{"formula": "Ba2SrS3", "sg": "No. 164", "xc": "rev-vdW-DF2", "computed smallest direct gap [eV]": 2.576}
{"formula": "pyrite PtN2", "case": "uniaxially strained by -1.5% along [001]", "xc": "sX-LDA", "computed smallest direct gap [eV]": 2.014}
{"formula": "BaHfV2O8", "sg": "P-3m1", "case": "+2% biaxial strain in the (10-10) plane, other dimensions held", "xc": "TPSSh", "computed smallest direct gap [eV]": 4.075}
{"formula": "Ag2WS4", "sg": "No. 121", "case": "uniaxially strained by +3% along [100]", "xc": "HSE06", "computed smallest direct gap [eV]": 2.435}
{"formula": "GaBP2", "sg": "No. 115", "xc": "PBE0", "computed smallest direct gap [eV]": 2.123}
{"formula": "Na2CuPS4", "sg": "I-4", "case": "on the lattice of Ag2CuPS4", "xc": "SCAN+rVV10", "computed smallest direct gap [eV]": 2.825}
{"formula": "HfZrS2Se2", "sg": "Cm", "case": "+2% uniaxial strain along [010]", "xc": "N12", "computed smallest direct gap [eV]": 0.737}
{"formula": "CsAg", "sg": "No. 221", "xc": "AK13", "computed smallest direct gap [eV]": 1.147}
{"formula": "Cs2LiIrCl6", "sg": "P-3m1", "xc": "mBJ", "computed smallest direct gap [eV]": 2.850}
{"formula": "CuSi2P3", "sg": "No. 44", "case": "at p = 3 GPa", "xc": "HSE06", "computed smallest direct gap [eV]": 0.265}
{"formula": "ZrTiSe4", "sg": "No. 10", "case": "uniaxially strained by -1% along [010]", "xc": "mBEEF", "remark": "doubtful: the gap is so narrow that the bands may be crossed or inverted", "computed smallest direct gap [eV]": 0.274}
{"formula": "InGa4P2As3", "sg": "No. 160", "case": "at p = 2 GPa", "xc": "HSE06", "computed smallest direct gap [eV]": 1.586}
{"formula": "CdBe2S2Se", "sg": "Imm2", "case": "+1.6% uniaxial strain along [100]", "xc": "DD-r2SCANH", "computed smallest direct gap [eV]": 3.378}
{"formula": "Na4BrCl3", "sg": "Amm2", "case": "on the lattice of Ag4BrCl3", "xc": "M05-2X", "computed smallest direct gap [eV]": 8.331}
{"formula": "In2Al2P3As", "sg": "P3m1", "case": "on the lattice of Ga2Al2P3As", "xc": "HSE06", "computed smallest direct gap [eV]": 2.191}
{"formula": "SrRuZnH6", "sg": "R3m", "xc": "PBEsol", "computed smallest direct gap [eV]": 2.245}
{"formula": "Na3VO4", "sg": "No. 121", "xc": "HSE06", "computed smallest direct gap [eV]": 5.763}
{"formula": "LiInAs", "sg": "No. 164", "xc": "HSE06", "computed smallest direct gap [eV]": 0.476}
{"formula": "ZnO", "sg": "F-43m", "case": "+4.5% uniaxial strain along [001], other dimensions held", "xc": "HSE12s", "computed smallest direct gap [eV]": 2.663, "experimental value": "unstrained ZnO (zinc blende, F-43m): band gap 3.27 eV"}
{"formula": "InAl4As2Sb3", "sg": "No. 8", "xc": "rev-vdW-DF2", "computed smallest direct gap [eV]": 0.787}
{"formula": "SrHOI", "sg": "P63mc", "xc": "N12-SX", "computed smallest direct gap [eV]": 4.707}
{"formula": "ScNbO4", "sg": "No. 15", "case": "keeping the LuNbO4 lattice", "xc": "RS-DDH", "computed smallest direct gap [eV]": 5.302, "experimental value": "unstrained ScNbO4 (monoclinic wolframite-type, P2/c): band gap 4.8 eV (powder, UV-vis diffuse reflectance)"}
{"formula": "InAl3Sb2As2", "sg": "No. 8", "case": "(010)-plane biaxial strain: +1.6%, cell clamped out of plane", "xc": "HSE06", "computed smallest direct gap [eV]": 0.450, "energy relative to the unstrained cell [meV/atom]": 6.167, "mean in-plane stress, positive in tension [GPa]": 2.186}
{"formula": "Pb3Zn2SeSTe3", "sg": "No. 8", "xc": "WC", "computed smallest direct gap [eV]": 0.894}
{"formula": "Si3GeSn2", "sg": "I-4m2", "xc": "r2SCANh", "computed smallest direct gap [eV]": 0.952}
{"formula": "Ag2InGaO4", "sg": "No. 58", "xc": "B1WC", "computed smallest direct gap [eV]": 1.709}
{"formula": "HgO2", "sg": "No. 205", "xc": "HSE06", "remark": "doubtful", "computed smallest direct gap [eV]": 0.880}
{"formula": "TiRuAl2", "sg": "No. 216", "case": "ε_biax = +2.4% in the (001) plane", "xc": "r2SCAN", "computed smallest direct gap [eV]": 0.728}
{"formula": "In2GaAl2Sb5", "sg": "No. 160", "xc": "HSE12", "computed smallest direct gap [eV]": 0.828, "hole mass (harmonic mean over directions) [m_e]": 0.151}
{"formula": "Na2AcScSe4", "sg": "P2/m", "xc": "PBEsol", "computed smallest direct gap [eV]": 1.569}
{"formula": "AgAlS2", "sg": "No. 156", "case": "ε_biax = +0.5% in the (10-10) plane", "xc": "HSE06", "computed smallest direct gap [eV]": 2.862, "energy relative to the unstrained cell [meV/atom]": 0.471, "mean in-plane stress, positive in tension [GPa]": 0.826, "experimental value": "unstrained AgAlS2 (chalcopyrite, I-42d): band gap 3.13 eV"}
{"formula": "Pb3S2Se", "sg": "No. 139", "case": "at p = 4 GPa", "xc": "r2SCAN", "computed smallest direct gap [eV]": 0.409}